Calculated properties

| Formula | Space group | System | Functional | Remark | Result | experiment |
|---|---|---|---|---|---|---|
| AgGaTe2 | I-42d | Re substituting for Ga, 1 in 8 | HSE | - | computed largest Eg near the Fermi energy 0.957 eV; computed HOMO-LUMO gap 0.957 eV | undoped AgGaTe2 (I-42d): band gap 1.32 eV |
| ZrTi2O6 | C2 | neutral Zr-on-Ti antisite, 36-site supercell | AK13 | - | computed largest Eg near the Fermi energy 4.304 eV; computed HOMO-LUMO gap 4.304 eV | - |
| Ga2SSeTe | Cm | O substituting for Se, 1 in 6 | HSE12s | - | computed largest Eg near the Fermi energy 1.661 eV; computed HOMO-LUMO gap 1.661 eV | - |
| Sr2BN2F | Pnma | S replacing N (6-fold site), on 1 of 16 sublattice sites | HSE | - | computed largest Eg near the Fermi energy 1.715 eV; computed HOMO-LUMO gap 1.715 eV; net magnetic moment of the simulation cell (spin only) 1 Bohr magnetons; highest spin moment of any atom 0.090 Bohr magnetons | - |
| Cs3PS3 | R3m | neutral Cs interstitial, 56-atom cell | HSE | - | computed largest Eg near the Fermi energy 1.643 eV; computed HOMO-LUMO gap 1.153 eV; net magnetic moment of the simulation cell (spin only) 1 Bohr magnetons; highest spin moment of any atom 0.215 Bohr magnetons | - |
| monoclinic indium digermanate | - | Ta replacing Ge, on 1 of 8 sublattice sites | vdW-DF-cx | - | computed largest Eg near the Fermi energy 1.929 eV; computed HOMO-LUMO gap 0.000 eV | undoped In2Ge2O7 (C2/m): band gap 4.43 eV |
| CaPdF5 | C2/c | O substituting for F (site 1 of 3), 5% O | HISS | - | computed largest Eg near the Fermi energy 3.258 eV; computed HOMO-LUMO gap 3.258 eV | - |
| Mo4Se5Te3 | Pm | - | HSEsol | - | computed largest Eg near the Fermi energy 1.143 eV; computed HOMO-LUMO gap 1.143 eV | - |
| Mg5ZnN4 | Pmmn | C replacing N (6-fold site), on 1 of 16 sublattice sites | DD-r2SCANH | - | computed largest Eg near the Fermi energy 2.176 eV; computed HOMO-LUMO gap 2.176 eV; net magnetic moment of the simulation cell (spin only) 1 Bohr magnetons; highest spin moment of any atom 0.341 Bohr magnetons | - |
| Mg6La3Zn3AsP8 | P321 | distant dopant pair | DSH+SOC | - | computed largest Eg near the Fermi energy 1.090 eV; computed HOMO-LUMO gap 1.090 eV | - |
| stannite CZGeS | - | - | N12 | - | computed largest Eg near the Fermi energy 0.853 eV; computed HOMO-LUMO gap 0.853 eV | band gap 2.25 eV (stannite, 300 K, direct) |
| Rb2HgO2 | I4/mmm | - | HSE | doubtful: the k-points may have missed a band edge, or a crossing of bands | computed largest Eg near the Fermi energy 3.641 eV; computed HOMO-LUMO gap 3.641 eV | - |
| CsRbC2 | Pnma | - | DFT-LDA | - | computed largest Eg near the Fermi energy 3.259 eV; computed HOMO-LUMO gap 3.259 eV | - |
| Bi3InO6 | R-3 | Se substituting for O (4-fold site), 1 in 24 | DD-PBE0 | - | computed largest Eg near the Fermi energy 3.081 eV; computed HOMO-LUMO gap 3.081 eV | - |
| Mg3ZnO4 | C2/c | In substituting for Zn, 1 in 4 | PBEsol+U+D3(BJ) | - | computed largest Eg near the Fermi energy 2.668 eV; computed HOMO-LUMO gap 0.000 eV | - |
| Y2GeCl2 | - | isolated sheet | HSEsol | - | computed largest Eg near the Fermi energy 0.489 eV; computed HOMO-LUMO gap 0.489 eV | - |
| SnAl2O4 | Ama2 | neutral Sn vacancy, 42-site supercell | HSE | - | computed largest Eg near the Fermi energy 2.733 eV; computed HOMO-LUMO gap 1.966 eV | - |
| Mg3Ga2SnO8 | Cm | neutral O vacancy (site 2 of 8), 28-atom cell | HSE | - | computed largest Eg near the Fermi energy 2.065 eV; computed HOMO-LUMO gap 2.065 eV | - |
| Al7P3As3Sb | Imm2 | - | mTASK | - | computed largest Eg near the Fermi energy 1.798 eV; computed HOMO-LUMO gap 1.798 eV | - |
| titanium(IV) oxide-II | Pbcn | In replacing Ti, on 1 of 16 sublattice sites | r2SCAN+D3(BJ) | - | computed largest Eg near the Fermi energy 2.999 eV; computed HOMO-LUMO gap 0.000 eV | TiO2 (Pbcn): band gap 3.18 eV (powder, nanostructure, valence-loss EELS and UV-VIS diffuse reflectance) |
| RbTlCdSe2 | C2/m | Cl replacing Se (3-fold site), on 1 of 12 sublattice sites | DFT-LDA | - | computed largest Eg near the Fermi energy 1.162 eV; computed HOMO-LUMO gap 0.000 eV | - |
| SrCd12C13N26 | R-3 | - | r²SCAN | - | computed largest Eg near the Fermi energy 2.820 eV; computed HOMO-LUMO gap 2.820 eV | - |
| chalcopyrite silver aluminum ditelluride | - | Y replacing Ag, on 1 of 10 sublattice sites | HSE | doubtful: a hybrid seldom loses a moment, so this one has probably kept a false state from its start | computed largest Eg near the Fermi energy 1.798 eV; net magnetic moment of the simulation cell (spin only) 0.000 Bohr magnetons; highest spin moment of any atom 0.009 Bohr magnetons | undoped AgAlTe2 (chalcopyrite, I-42d): band gap 2.27 eV (300 K) |
| SnSi5C6 | C222 | B replacing C (next to 4 Si), on 1 of 12 sublattice sites | MS1 | - | computed largest Eg near the Fermi energy 1.312 eV; computed HOMO-LUMO gap 0.000 eV | - |
| Cd2ZnSeTe2 | Cm | - | HSE | - | computed largest Eg near the Fermi energy 1.690 eV; computed HOMO-LUMO gap 1.690 eV | - |
| orthorhombic copper metagermanate | - | - | HSE06+D3(BJ) | not the ground state | computed largest Eg near the Fermi energy 3.346 eV; computed HOMO-LUMO gap 3.346 eV; highest spin moment of any atom 0.775 Bohr magnetons | optical gap 3.5 eV (roughly, at an unstated temperature, from the absorption edge) |
| Cd4Zn3S5Te2 | R3m | - | HSE | - | computed largest Eg near the Fermi energy 0.489 eV; computed HOMO-LUMO gap 0.489 eV | - |
| YTlSeTe | P-6m2 | neutral Se vacancy, 32-site supercell | HSE | - | computed largest Eg near the Fermi energy 0.607 eV; computed HOMO-LUMO gap 0.583 eV | - |
| Mn2Cr3AlS8 | R-3m | neutral Mn vacancy, 28-atom cell | HSE | doubtful: the moment doesn't fit the electron count, so bands are partly filled on this k-mesh | computed largest Eg near the Fermi energy 1.655 eV; computed HOMO-LUMO gap 0.000 eV; net magnetic moment of the simulation cell (spin only) 2.501 Bohr magnetons; highest spin moment of any atom 4.392 Bohr magnetons | - |
| Sc3InGa2N6 | Pm | C replacing N (next to 3 Ga and 3 Sc), on 1 of 12 sublattice sites | HSE | - | computed largest Eg near the Fermi energy 1.393 eV; computed HOMO-LUMO gap 0.000 eV | - |
| Ba2H3Br | P-3m1 | S substituting for Br, 1 in 9 | HSE | doubtful: the k-mesh, or the interpolation on it, may be too coarse | computed largest Eg near the Fermi energy 2.725 eV; net magnetic moment of the simulation cell (spin only) 1 Bohr magnetons; highest spin moment of any atom 0.039 Bohr magnetons | - |
| K2Hg2SO3Cl4 | P2_1/m | In replacing Hg (next to 2 Cl), on 1 of 4 sublattice sites | HSE | - | computed largest Eg near the Fermi energy 2.099 eV; computed HOMO-LUMO gap 0.000 eV | - |